{"compound": "Li₃GdI₆", "space_group": "C2/m, monoclinic", "method": "an estimate of Ce³⁺'s light (r2SCAN+U ΔSCF and a learned potential's force constants, scaled to measurement)", "estimated energy of Ce³⁺'s 5d-4f emission [eV]": 3.12}
{"compound": "CsGdI4", "space_group": "Pbcm", "method": "an estimate of Ce³⁺'s light (PBEsol ΔSCF and a learned potential's force constants, scaled to measurement)", "estimated energy of Ce³⁺'s 5d-4f emission [eV]": 3.08}